{"compound": "olivine LiMgPO4", "method": "HSE06", "theoretical min. direct gap [eV]": 7.60, "bandgap calculated with spin–orbit coupling (SOC) [eV]": 7.60}
{"compound": "Na2PbNpF8", "space_group": "Pmmm", "method": "HSE06", "theoretical min. direct gap [eV]": 3.25}
{"compound": "Na2YNpTe4", "space_group": "P2/m", "method": "HSE06", "theoretical min. direct gap [eV]": 1.66}
{"compound": "anti-Ruddlesden–Popper Ba4As2O", "space_group": "I4/mmm", "method": "GW (G₀W₀@r2SCAN)", "theoretical min. direct gap [eV]": 1.62, "QP renormalization factor Z_VBM": 0.75, "Z(CBM)": 0.77, "bandgap calculated with spin–orbit coupling (SOC) [eV]": 1.54, "theoretical minimum vertical band gap in the presence of SOC [eV]": 1.54}
{"compound": "C15H10BrClO3S", "space_group": "P-1", "method": "HSE06", "theoretical min. direct gap [eV]": 4.03, "bandgap calculated with spin–orbit coupling (SOC) [eV]": 4.00}
{"compound": "Cs2MnSnO4", "space_group": "I-4", "method": "HSE06", "theoretical min. direct gap [eV]": 2.62, "bandgap calculated with spin–orbit coupling (SOC) [eV]": 2.62}
{"compound": "C13H9CdN5S5", "space_group": "P-1", "method": "HSE06", "theoretical min. direct gap [eV]": 3.26, "bandgap calculated with spin–orbit coupling (SOC) [eV]": 3.25}
{"compound": "KMnSb", "space_group": "P4/nmm", "method": "HSE06", "theoretical min. direct gap [eV]": 1.77, "bandgap calculated with spin–orbit coupling (SOC) [eV]": 1.66}
{"compound": "BiCoSe", "space_group": "P2_13", "method": "HSE06", "theoretical min. direct gap [eV]": 0.94, "bandgap calculated with spin–orbit coupling (SOC) [eV]": 0.65, "theoretical minimum vertical band gap in the presence of SOC [eV]": 0.84}
{"compound": "AgCuTiSe3", "space_group": "P2_1/m", "method": "HSE06", "theoretical min. direct gap [eV]": 0.76, "bandgap calculated with spin–orbit coupling (SOC) [eV]": 0.72, "theoretical minimum vertical band gap in the presence of SOC [eV]": 0.75}
{"compound": "NaCuPaSe3", "space_group": "Cmcm", "method": "HSE06", "theoretical min. direct gap [eV]": 2.12}
{"compound": "Cs2MgSn", "space_group": "Cmcm", "method": "HSE06", "theoretical min. direct gap [eV]": 0.69, "bandgap calculated with spin–orbit coupling (SOC) [eV]": 0.70, "theoretical minimum vertical band gap in the presence of SOC [eV]": 0.70}
{"compound": "CsHg3Cl7", "space_group": "C2/m", "method": "r2SCAN+rVV10", "theoretical min. direct gap [eV]": 2.73, "bandgap calculated with spin–orbit coupling (SOC) [eV]": 2.61}
{"compound": "argyrodite Cu8SiSe6", "space_group": "Pmn2_1", "measured": "Cu8SiSe6 (phase matching PDF 00-039-1200, Pmn21): band gap = 1.33 eV (film, photoluminescence)", "method": "HSE06", "theoretical min. direct gap [eV]": 1.29, "bandgap calculated with spin–orbit coupling (SOC) [eV]": 1.28}
{"compound": "BaPd(SO4)2", "space_group": "C2/m", "method": "HSE06", "theoretical min. direct gap [eV]": 3.33, "bandgap calculated with spin–orbit coupling (SOC) [eV]": 3.31}
{"compound": "CaAg2NiF6", "space_group": "Pmmn", "method": "HSE06", "theoretical min. direct gap [eV]": 3.59}